With r2SCAN, we obtain for Y5Al3 (P63/mcm) (remark: the magnetic order is undecided) a magnetization M of 0.04 μB per atom.
Calculations on cubic VW$_{3}$ (Fm-3m) with PBEsol yield a magnetization M of 0.00 μB per atom.
With r²SCAN+U, we obtain for Ba2GeO4 (I4/mmm) a magnetization M of 0.00 μB per atom.
With r2SCAN, we obtain for hexagonal BaAg$_{5}$ (P6/mmm) a magnetization M of 0.00 μB per atom.
Calculations on ilmenite-type ZnTiO3 (R-3) with r2SCAN yield a magnetization M of 0.00 μB per atom.
With r²SCAN+rVV10, we obtain for ScI3 (P63/mmc) a magnetization M of 0.00 μB per atom.
Calculations on cubic Zr$_{4}$Cd$_{2}$N (Fd-3m) with r²SCAN+rVV10 yield a magnetization M of 0.00 μB per atom.
With HSE06+D3, we obtain for Hg3GeO2F6 (P-3m1) a magnetization M of 0.00 μB per atom.
Calculations on stannite Cu$_{2}$ZnSiS$_{4}$ (I-42m) with r2SCAN yield a magnetization M of 0.00 μB per atom.
Calculations on zinc-blende InP (F-43m) with PBEsol yield a magnetization M of 0.00 μB per atom.
Calculations on orthorhombic GaO (Pbca) with r2SCAN yield a magnetization M of 0.00 μB per atom.
With r2SCAN, we obtain for tetragonal HgZnTe$_{2}$ (P-4m2) a magnetization M of 0.00 μB per atom.
Calculations on tetragonal MnNiAl$_{2}$ (I4/mmm) with r2SCAN yield a magnetization M of 0.00 μB per atom. Experiment gives Ni0.5Mn0.5Al (alloy, Pm-3m) a saturation moment per atom of 0.385 μB (4 K, vibrating sample magnetometry).
Calculations on monoclinic C$_{6}$H$_{5}$N$_{3}$ (P2$_{1}$/m) with r2SCAN yield a magnetization M of 0.00 μB per atom.
Calculations on hexagonal Mn$_{3}$Al$_{9}$Ge (P6$_{3}$/mmc) with r2SCAN (remark: the magnetic order is undecided) yield a magnetization M of 0.00 μB per atom.
Calculations on orthorhombic LaAuZn$_{3}$ (Cmcm) with r2SCAN yield a magnetization M of 0.00 μB per atom.
With r2SCAN, we obtain for hexagonal YbRe$_{3}$O$_{12}$ (P6$_{3}$/m) (remark: the magnetic order is undecided) a magnetization M of 0.06 μB per atom.
Calculations on triclinic Bi$_{23}$ScGe$_{2}$O$_{40}$ (P1) with r²SCANh yield a magnetization M of 0.00 μB per atom.
Calculations on orthorhombic Mg$_{11}$Mn$_{2}$O$_{13}$ (Immm) with HSE06 yield a magnetization M of 0.00 μB per atom.
Calculations on triclinic SrMg$_{4}$Fe$_{3}$P$_{16}$O$_{48}$ (P-1) with r²SCAN+U (remark: the magnetic order is undecided) yield a magnetization M of 0.06 μB per atom.
Calculations on cubic MgCu$_{5}$ (F-43m) with r2SCAN yield a magnetization M of 0.00 μB per atom.
With HSE06, we obtain for GaAl7Ge8O28 (P1) a magnetization M of 0.00 μB per atom.
Calculations on monoclinic Au$_{3}$In$_{20}$MoSe$_{32}$ (Cm) with r²SCAN+rVV10 yield a magnetization M of 0.00 μB per atom.
With r2SCAN, we obtain for orthorhombic Li$_{5}$FePd$_{6}$ (Immm) (remark: the magnetic order is undecided) a magnetization M of 0.34 μB per atom.